* Li3N (space group P6/mmm), (0001) in-plane biaxial strain of +2%: PBE (remark: without LO-TO splitting) top zone-centre optical mode 676 1/cm
* As3Se2S (space group P-3m1): PET-MAD-S 1.6 (machine-learned potential) (remark: without LO-TO splitting) top zone-centre optical mode 199 1/cm
* NbTi3O8 (space group Pmm2): MACE-MPA-0 (machine-learned potential) (remark: without LO-TO splitting) top zone-centre optical mode 799 1/cm
* ordered W0.5Mo0.5O3 (space group P4mm), at a pressure of 3 GPa: PBE (remark: without LO-TO splitting) top zone-centre optical mode 1005 1/cm
* Sr2FeTaO6 (space group P4/mmm): SevenNet-0 (machine-learned potential) (remark: without LO-TO splitting) top zone-centre optical mode 712 1/cm
* Mg3Sb2P4 (space group P-43m), +2.4% biaxial strain in the (001) plane: MACE-MPA-0 (machine-learned potential) (remark: without LO-TO splitting) top zone-centre optical mode 264 1/cm
* IrNiSi (space group F-43m): PBE (remark: without LO-TO splitting) top zone-centre optical mode 255 1/cm
* wurtzite Si0.5Ge0.5, under uniaxial strain of +2.4% in the [11-20] direction: revPBE (remark: without LO-TO splitting) top zone-centre optical mode 392 1/cm; vs lab value: Si0.5Ge0.5 (diamond-type random alloy, Fd-3m): highest zone-centre phonon 490 cm⁻¹ (film, 300 K, Raman scattering)